Compound & Space group & System & experimental value & Functional & Remark & Result \\
\hline
Hf₂Ti₂S₄TeSe₃ & - & 2D sheet, +1.5% uniaxial strain along the shortest lattice vector & - & hybrid DFT (HSE06) & - & calculated band gap Eg 0.7 eV \\
orthorhombic SrNbO₃ & - & - & a = 5.689, b = 8.068, c = 5.694 Å (diffraction, on the paper's own axes) & DFT (PBEsol) & - & mass density 5.885 g/cm³; mean NN distance 2.141 Å; a-axis length 5.667 Å; lattice constant b 8.027 Å; c lattice constant 5.671 Å; average nearest-neighbor distance at the 6-coordinate Nb site 2.017 Å \\
CaCuOTe & Pmmm, #47 & - & - & PBE+D4 & - & average volume per atom 23 Å³ per atom \\
normal spinel Mg2SnO4 & Fd-3m & - & - & SevenNet-l3i5 (machine-learned potential) & - & average volume per atom 12 Å³ per atom \\
MoVN₂ & P4/mmm, #123 & - & - & AM05 & doubtful & highest spin magnetic moment among all atomic sites 0.001 μB \\
NaLi5P2 & P3m1 & +2% biaxial strain in the (0001) plane & - & HSE06@PBE & - & calculated band gap Eg 1.6 eV \\
ordered Sc₀.₅Al₀.₅N & P4/mmm, #123 & (001) biaxial strain, ε = -1% & - & WC & - & calculated band gap Eg 0.6 eV \\
HfVO₄ & P-42₁m, #113 & (001) biaxial strain, ε = +2% & - & DFT (PBE) & - & DOS within ~0.4 eV of EF 0.372 states/eV per atom; near-EF spin polarization 97.66 %; highest spin magnetic moment among all atomic sites 1.014 μB \\
3R-tantalum disulfide & - & - & - & r²SCAN+rVV10 & - & DOS within ~0.2 eV of EF 0.715 states/eV per atom; average electron speed at the Fermi level 2.792 10⁵ m/s \\
GeSi11 & R3 & - & - & DFT (LDA) & - & Hill shear modulus 61.72 GPa; VRH-averaged elastic modulus E 152.1 GPa; elastic stiffness c11 188.1 GPa; elastic stiffness c12 54.16 GPa; elastic stiffness c13 38.55 GPa \\
CrCdSTe & P3m1, #156 & ε_[1-100] = +0.5%, uniaxial & - & DFT (PBEsol) & - & calculated band gap Eg 0.0 eV \\
NbMoSe₄ & - & 2D sheet, +1.6% in-plane biaxial strain & - & DFT (PBEsol) & - & vacuum work function 5.6 eV \\
CaF2-type cobalt disilicide & - & - & volume 12.87 Å³/atom (diffraction) & rVV10 & - & average volume per atom 13 Å³ per atom \\
ordered ZnS₀.₅Se₀.₅ & P3m1, #156 & ε_[0001] = -0.75%, uniaxial & - & PET-OMat-S (machine-learned potential) & - & average volume per atom 22 Å³ per atom \\
HfPtTe4 & P2/m & - & - & HSEsol & - & calculated band gap Eg 0.0 eV \\
LiTiZr₂ & Pmm2, #25 & at 6 GPa & - & DFT (r2SCAN) & - & calculated band gap Eg 0.0 eV \\